DFT results

With r2SCAN+rVV10, we obtain for K2SnTe3 (Cmce, no. 64) a Sn-site V_zz of 8.00 ×10²¹ V/m² and a (V_xx − V_yy)/V_zz at the Sn site of 0.37.

Calculations on C6H9ClN4O5 (P-1, no. 2) with r2SCAN+rVV10 yield an atomic volume of 9.3 Å^3/atom. In the lab, C6H9ClN4O5 (P-1) shows a volume of 10.11 Å³/atom (223 K, diffraction).

With r2SCAN+rVV10, we obtain for Cs2Tl2CaCl6 (C2/m) a m*_DOS (electrons) of 1.5 m₀, a CB effective density of states at 300 K of 4.6e+19 cm^-3, a gap to the next-higher conduction band of 0.55 eV, a hole mass of 2.4 m₀, a DOS effective mass m*_DOS (holes) of 4.9 m₀ and an effective density of states for holes at T = 300 K of 2.7e+20 cm^-3.

With r2SCAN+rVV10, we obtain for TiC5H5Cl3 (P21/m, no. 11) a m*_DOS (electrons) of 15 m₀, a CB effective density of states at 300 K of 1.4e+21 cm^-3, a gap to the next-higher conduction band of 0.00 eV, a hole mass of 4.6 m₀, a DOS effective mass m*_DOS (holes) of 8.3 m₀ and an effective density of states for holes at T = 300 K of 6e+20 cm^-3.

Calculations on BaReO4Cl (Pmn21) with r2SCAN shifted to the HSE06 gap yield a n(0) of 1.91, a high-frequency dielectric constant of 3.64, a n(589 nm) of 1.95, a zero-frequency electronic birefringence Δn(0) of 0.012, an optical birefringence at 589 nm of 0.014 and an Abbe number (ν_d) of 32.

With hybrid DFT (HSE06), we obtain for RbWF6 (P-1) a largest absolute integrated magnetization in any W atomic sphere of 0.44 μB.

With DFT (r2SCAN), we obtain for Ta4Ir5Al (Pmmm, no. 47) an atomic volume of 15.5 Å^3/atom.

With DFT (r2SCAN), we obtain for ScZr14Ta (Amm2, no. 38) a plasma frequency of 2.19 eV, a Fermi velocity v_F (rms) of 1.93 ×10⁵ m/s, a λ × ρ_0 of 21.7 ×10⁻¹⁶ Ω m², a minimum plasma frequency of 1.59 eV, a largest principal plasma frequency of 2.44 eV and a ρ × λ (best axis) of 16.7 ×10⁻¹⁶ Ω m².

With hybrid DFT (HSE06), we obtain for MgVF5 (P21/c, no. 14) a theoretical E_g (direct) of 3.67 eV.

With DFT (r2SCAN), we obtain for cubic promethia an energy offset between the first and second valence bands of 0.00 eV.

Calculations on Sr2MnMoO6 (P1, no. 1) with r2SCAN+U yield an elastic shear modulus of 64.8 GPa, a Young modulus of 168 GPa, a Poisson ratio of 0.29, a D_calc of 5.56 g/cm³, a hydrostatic bulk modulus of 134 GPa and a universal anisotropy factor A_U of 0.21. Experimentally, Sr2MnMoO6 ((NH4)3FeF6 type, Fm-3m) has a density of 5.516 g/cm³ (X-ray density).

Calculations on Y10In3Sn3 (P-62m, no. 189) with DFT (r2SCAN) yield a DOS at E_F with SOC of 0.42 per eV per atom.

Calculations on LiCeCuS3 (P21/m) with r2SCAN + spin-orbit coupling yield a hole-band spin splitting of 0.00 meV, a VB spin-splitting coefficient α of 0.00 eV Å, a conduction-band spin splitting of 0.00 meV and a spin-splitting parameter α of the conduction band of 0.00 eV Å.

Calculations on Au6SiBi2 (Fm-3m, no. 225) with DFT (r2SCAN) yield an optical absorption per unit volume of a small spherical particle in water between 400 and 700 nm of 14 μm²/μm³ and an optical absorption per unit volume of a small spherical particle in water between 700 and 1350 nm of 4.4 μm²/μm³.

With r2SCAN+rVV10, we obtain for alpha-platinic oxide (P-3m1, no. 164) an in-plane (ab) hole effective mass of 1.9 m₀ and a m_h* along c of 6.6 m₀.

With DFT (r2SCAN), we obtain for CuFeIO6 (Pc, no. 7) a theoretical E_g (direct) of 0.72 eV and a theoretical band gap with SOC of 0.69 eV.